First-principles data

At the PBE+D3(BJ) level, WSSe [P-3m1] (-1.2% biaxial strain in the (0001) plane) shows a strain normal to the (0001) plane of 0.443 %.

According to PBEsol+U, hcp Sc [P63/mmc] has a density of states within about 0.2 eV of the Fermi level of 1.941 states/eV per atom and a mean Fermi velocity of 2.360 10⁵ m/s.

At the PBEsol level, calcite-type VBO3 [R-3c] shows a volume of 8.8 Å³/atom. In the lab, it shows a volume of 8.64 Å³/atom (diffraction).

At the PBE0@PBE level, GaAlS3 (gallium aluminum sulfide) [Cc] ((001) biaxial strain, ε = +0.75%) shows a theoretical smallest direct gap of 4.076 eV.

At the SevenNet-0 (machine-learned potential) level, LaRu3Si2 [P6/mmm] (started as P63/mcm) shows an energy of formation of -0.68 eV/atom.

According to PBEsol, OsBC [P63mc] (remark: doubtful: it includes the strain energy of another functional's geometry) has an energy of formation of 0.51 eV/atom.

At the r2SCAN level, Ba3ZrTi2O9 (barium zirconium titanium oxide) [Pmm2] (-1% [001] uniaxial strain) shows an energy relative to the unstrained cell of 0.824 meV/atom and a uniaxial stress, positive in tension of -1.683 GPa.

According to LDA, Sr2AsF [P4/mmm] (-3% biaxial strain in the (001) plane, other dimensions held) has a lowest optical phonon at the zone centre (negative if imaginary) of -33.69 cm⁻¹.

According to LDA (VWN), the Ag-Ni compound AgNi [P4/mmm] (+1.2% [001] uniaxial strain) has a density of states within about 0.2 eV of the Fermi level of 1.488 states/eV per atom, a mean Fermi velocity of 2.514 10⁵ m/s, a spin polarisation near the Fermi level of -47.68 % and a largest spin moment on one atom of 0.249 μB.

At the PBE+D3(BJ) level, HfZrBr3Cl3 [P31m] shows a lattice constant a of 6.596 Å, a lattice constant c of 6.070 Å, a density of 4.471 g/cm³, a mean distance to the nearest neighbour of 2.576 Å, a shortest distance from Hf to its first shell of neighbours of 2.514 Å and a longest distance from Hf to its first shell of neighbours of 3.074 Å.

At the PBE level, ordered PbS0.5Se0.5 [P3m1] shows a hole mass (harmonic mean over directions) of 0.262 m_e.

According to PBEsol, L21 Cu2CoSn (remark: not the ground state) has a density of 9.517 g/cm³, a mean distance to the nearest neighbour of 2.585 Å, a lattice constant a of 5.969 Å and a mean distance from the Co site to its 8 nearest neighbours of 2.585 Å. Experiment gives Cu2CoSn (Fm-3m) a = 5.982 Å (Heusler).

According to r2SCAN, the Al-Rh compound Al2Rh [P4/mmm] has a density of 5.206 g/cm³, a mean distance to the nearest neighbour of 2.536 Å, a lattice constant a of 4.240 Å, a lattice constant c of 2.784 Å and a mean distance from the Rh site to its 8 nearest neighbours of 2.536 Å.

At the PBEsol level, the Ti-Co compound TiCo [Pm-3m] ((001) biaxial strain, ε = -3%) (remark: not the ground state) shows a lowest optical phonon at the zone centre (negative if imaginary) of 231.4 cm⁻¹.

At the PBE level, a 2D sheet of As2Te3 (uniaxial Δa/a_0 = +1.5% at fixed transverse dimensions, with a the shortest lattice vector) shows an electron affinity of 4.12 eV.

At the PBEsol level, hcp Nb [P63/mmc] shows a density of states within about 0.2 eV of the Fermi level of 1.349 states/eV per atom and a mean Fermi velocity of 4.862 10⁵ m/s.

At the PBE level, ZrTi2O (zirconium titanium oxide) [Cmmm] (+3.6% shear, axes [001] and [100]) shows a density of states within about 0.2 eV of the Fermi level of 0.742 states/eV per atom, an energy relative to the unstrained cell of 3.240 meV/atom and a shear stress of 1.797 GPa.

According to HSE06, SnO2 [P6222] has a theoretical smallest direct gap of 3.742 eV. Experiment gives SnO2 (tetragonal, P42/mnm) a band gap of 3.6 eV.

At the WC level, rhombohedral BaTiO3 [R3m] ((10-10) biaxial strain, ε = +0.8%) shows a mean electron mass of 0.81 m_e. Experiment gives unstrained BaTiO3 (P4mm) an electron mass of 6.5 m_e.

At the optB86b-vdW level, NaCa2Ta3O10 [P4/mmm] (remark: doubtful: it includes the strain energy of another functional's geometry) shows an energy of formation of -3.03 eV/atom.

At the r2SCAN level, PdNi3GeSi3 [Pm] shows an energy of formation of -0.41 eV/atom.

At the PBE level, the Zr-Mo-Pd compound ZrMoPd6 [Pmm2] shows a density of states within about 0.2 eV of the Fermi level of 0.701 states/eV per atom.

According to PBE, ordered Sc0.5In0.5N [R-3m] ((0001) biaxial strain, ε = +1%) has a strain normal to the (0001) plane of -0.492 %.

At the rev-vdW-DF2 level, WO2Cl2 [Pmc21] (-3% [100] uniaxial strain) shows an energy relative to the unstrained cell of 2.704 meV/atom and a uniaxial stress, positive in tension of -1.108 GPa.

According to r2SCAN, MnSbSe2I [C2/m] (AFM, alternating (001) planes) has a largest spin moment on one atom of 4.418 μB.

According to PBEsol, ordered W0.75Mo0.25O3 [I4mm] ((100) biaxial strain, ε = -1.5%) has a volume of 13.6 Å³/atom.

At the SevenNet-0 (machine-learned potential) level, D022 TiAl3 [I4/mmm] shows an energy of formation of -0.40 eV/atom. In experiments on TiAl3 (I4/mmm), the formation enthalpy is -146.4 kJ/mol (DO22, 298 K).

According to PBE, WC-type NbN (-1% [0001] uniaxial strain) (remark: without LO-TO splitting) has a top optical phonon of 539 cm-1.

At the PBE level, HfTiSe4 [P-4m2] shows an energy of formation of -0.87 eV/atom.

According to r2SCAN, Au2InGaO4 [C2/m] (-3% uniaxial strain along [001], other dimensions held) has a mean distance to the nearest neighbour of 2.021 Å, a shortest distance from Ga to its first shell of neighbours of 1.955 Å and a longest distance from Ga to its first shell of neighbours of 2.030 Å.

At the PBEsol level, the Nb-Rh-Co-Ag compound NbRhCoAg [Pmmm] shows an energy of formation of -0.05 eV/atom.

According to HSE06@PBE, TaNbO5 (tantalum niobium oxide) [Pmn21] ((010) biaxial strain, ε = +0.75%) has a theoretical band gap of 3.90 eV.